PET-OMat-S (machine-learned potential) gives NiY2SnS6 (space group P-6m2) (remark: without LO-TO splitting) a highest optical phonon frequency at Γ of 402 cm-1.
PET-OMAD-S (machine-learned potential) gives AgCuAl6 (space group P4/mmm) (+1.6% biaxial strain parallel to (001), zero out-of-plane strain) an energy relative to the unstrained structure of 3.789 meV atom⁻¹ and an average in-plane stress (tensile positive) of 2.296 GPa.
DFT-LDA predicts that Li2TaNbO6 (space group C2) (-2.25% biaxial strain in the (001) plane) has a cell volume per atom of 10.9 A^3/atom.
r²SCAN+rVV10 predicts that iron selenide (space group P4/nmm) (remark: doubtful) has a cell volume per atom of 18.2 A^3/atom. In the lab, it shows a volume of 19.68 Å³/atom (293 K, diffraction).
PBE+D3(BJ) predicts that Mg4CdS5 (space group R3m) (on the lattice of Mg4CdSe5) has an electron effective mass of 0.23 mₑ.
HSE06@PBE gives a two-dimensional (2D) nanosheet of bismuth telluride a theoretical direct band gap of 1.873 eV.
PET-OMat-S (machine-learned potential) gives cobalt diantimonide (space group Pa-3) an enthalpy of formation of -0.03 eV atom⁻¹. Experimentally, CoSb2 (P21/c) has a formation enthalpy of -54 kJ/mol (298 K).
r2SCAN meta-GGA predicts that AuTlSeTe (space group P3m1) (at 2 GPa) has an average vF of 2.680 10⁵ m/s.
DFT (PBE) gives FePdB2 (space group Pmc21) (on the lattice of FeCoB2) a theoretical E_gap of 0.00 eV.
r2SCAN meta-GGA gives CaMgMn2Bi4 (space group Pmm2) (at 6 GPa) a net magnetization of 0.00 μB per atom.
DFT (PBE) gives Mn2FeO3 (space group P2/m) a net magnetization of 2.21 μB per atom.
r2SCAN meta-GGA predicts that CsKMoF6 (space group F-43m) has a theoretical E_gap of 0.00 eV.
DFT (PBE) gives tin dioxide (space group Fd-3m) a cell volume per atom of 29.4 A^3/atom. When SnO2 (P42/mnm) is measured, the volume is 11.91 Å³/atom (diffraction).
vdW-DF-cx gives spinel CdCr2S4 (space group Fd-3m) (spins alternating (001) planes) a cell volume per atom of 18.8 A^3/atom. Experimentally, CdCr2S4 (Fd-3m) has a volume of 19.05 Å³/atom (diffraction).
r2SCAN meta-GGA gives CaCu2P2 (space group I4/mmm) a lowest zone-center optical phonon frequency (negative if imaginary) of -65.36 cm-1.
DFT (PBE) gives Hf3NbO8 (space group P-4m2) (remark: doubtful) a D(E) averaged from about 0.4 eV below to about 0.4 eV above EF of 0.261 states/eV per atom.
DFT (PBE) gives CaZrO2Se (space group P4/mmm) a Hill-averaged shear modulus GH of 57.09 GPa, an aggregate Young's modulus Y (VRH) of 144.2 GPa, a C11 of 295.7 GPa, a C12 of 74.96 GPa and a C13 of 26.91 GPa.
GFN1-xTB (tight binding) predicts that Pb3SnSe4 (space group Cmmm) has a cell volume per atom of 24.9 A^3/atom.
DFT (PBE) gives thortveitite-type yttrium disilicate (under +3.38% shear between [010] and [100]) a harmonic mean of the directional hole effective masses of 2.677 mₑ, an energy relative to the unstrained structure of 2.425 meV atom⁻¹ and a shear stress τ of 1.721 GPa.
DFT (PBE) gives ordered CdSe0.6Te0.4 (space group Imm2) (under +3.38% shear between [100] and [001]) an avg. NN distance rNN of 2.717 Å, a shortest Se–neighbor distance in the first coordination shell of 2.682 Å and a largest Se–ligand distance in the first coordination shell of 2.726 Å.
DFT (PBE) gives ZrSnTe4 (space group P-4m2) a D(E) averaged from about 0.2 eV below to about 0.2 eV above EF of 0.540 states/eV per atom.
GFN1-xTB (tight binding) gives ordered Sn0.2Si0.8C (space group Imm2) (remark: doubtful) an electron effective mass of 0.43 mₑ.
DFT (PBEsol) gives Cr5P4I4 (space group P3m1) (+3% biaxial strain in the (0001) plane) an a of 7.501 Å, a lattice parameter c of 5.743 Å, a mass density of 5.291 g/cm³, an avg. NN distance rNN of 2.471 Å, a shortest Cr–neighbor distance in the first coordination shell of 2.333 Å and a largest Cr–ligand distance in the first coordination shell of 2.756 Å.
HSE06 hybrid DFT gives orthorhombic CrVO4 (space group Cmcm) (-1.5% uniaxial strain along [001], other dimensions held) a net magnetization of 0.50 μB per atom.
DFT-LDA gives Pb2SrIrO6 (space group Fm-3m) a theoretical E_gap of 0.00 eV.
PET-OMAD-S (machine-learned potential) gives Mg5LaY4 (space group P4/mmm) (-1.5% axial strain in the [100] direction) a cell volume per atom of 27.1 A^3/atom.
DFT (PBE) gives OsO2 (space group P42/mnm) a theoretical E_gap of 0.00 eV.
revTPSS predicts that VTaCSi (space group R3m) has a D(E) averaged from about 0.2 eV below to about 0.2 eV above EF of 0.885 states/eV per atom and an average vF of 3.499 10⁵ m/s.
vdW-DF predicts that Ti2W2NiCu3 (space group I4mm) has an enthalpy of formation of 0.08 eV atom⁻¹.
PW91 predicts that 4H-germanium (space group P6_3/mmc) (under biaxial strain of +2% in the (0001) plane) (remark: doubtful) has an energy relative to the unstrained structure of 7.813 meV atom⁻¹.
PET-OMat-S (machine-learned potential) gives LaNiLi (space group P-62m) (remark: without LO-TO splitting) a highest optical phonon frequency at Γ of 373 cm-1.
MS2 predicts that Fe3Ni (space group Pm-3m) (on the lattice of Fe3Pt) has a net magnetization of 2.27 μB per atom.